Simulation summary

formula & symmetry & system & method & remark & result & observed \\
\hline
Cd$_2$InGaGe$_2$N$_6$ & P1 & - & r2SCAN & - & energy relative to the most stable decomposition products 13 meV/atom & - \\
Ag$_2$PbAl$_2$Sn$_3$S$_8$ & P2$_1$ & - & r2SCAN+rVV10 & - & volumetric mass density 4.79 g/cm³; energy relative to the most stable decomposition products 40 meV/atom; E$_{coh}$ 3.94 eV per atom & - \\
CaMg$_2$F$_6$ & P$\bar{3}$1m & - & r2SCAN & - & volumetric mass density 3.00 g/cm³; energy relative to the most stable decomposition products 25 meV/atom; E$_{coh}$ 5.14 eV per atom & - \\
L12 Ni$_3$Ge & Pm$\bar{3}$m & (111)-oriented surface, slab: large & r2SCAN & - & E$_{ad}$ of F using r²SCAN -0.53 eV & - \\
PbSc$_7$In$_7$ZrF$_{48}$ & P1 & - & r2SCAN0 & - & volumetric mass density 3.77 g/cm³; energy relative to the most stable decomposition products 28 meV/atom & - \\
Ni$_2$FeSbO$_6$ & R3 & ion: Cu, by: interstitial, directions: 1 & HSE06 (on a learned potential's structures, which DFT didn't relax again where its forces were small, with any size correction from that potential's own relaxations, and in HSE06's lattice) & - & copper interstitial migration energy along the most favorable pathway (HSE06) 1.24 eV & - \\
PtAg$_2$ & Cmcm & - & r2SCAN+rVV10 & - & volumetric mass density 14.01 g/cm³; energy relative to the most stable decomposition products 58 meV/atom; density of states at the Fermi level 0.27 per eV per atom & - \\
alpha-silicon nitride & - & - & r2SCAN & - & net spin moment 0.00 μB/atom & - \\
KVO$_3$·H$_2$O & P2$_1$2$_1$2$_1$ & - & r2SCAN & - & formation enthalpy -1.97 eV per atom & - \\
Na2Ba2(O2)3 & C2/m & - & r2SCAN & - & mean atomic volume 15.3 A^3/atom & - \\
Mn2Ir3Ge2 & Immm & - & r2SCAN & - & formation enthalpy -0.29 eV per atom & - \\
Y$_2$CrO$_6$ & C2/c & (310)-oriented surface & PET-MAD, on structures that it relaxed and DFT didn't & on (310), C next to Y, H to O & activation energy for dissociative chemisorption of CH$_4$(g) (ML potential energies and geometries) 1.00 eV; ΔE‡(CH$_4$* dissociation, MLIP//MLIP) 1.31 eV; transition-state energy E$_{TS}$ for dissociative adsorption of CH$_4$ (ML force field for both relaxation and energies) 1.00 eV; MLIP energy of adjacent coadsorbed CH$_4$ fragments (MLIP-relaxed structures) 0.97 eV & - \\
D022 VNi$_3$ & - & - & r2SCAN & - & K$_0$ 241 GPa & - \\
FeB-type YCu & Pnma & - & r2SCAN & - & K$_0$ 72 GPa & YCu (Pm-3m): bulk modulus = 70.1 GPa (single crystal, from measured single-crystal elastic constants) \\
Li13Zn11N12 & Pmm2 & - & r2SCAN & - & net spin moment 0.00 μB/atom & - \\
La$_3$Ge$_2$Si & Cmcm & (021)-oriented surface & RPBE & - & RPBE adsorption energy of N -1.23 eV & - \\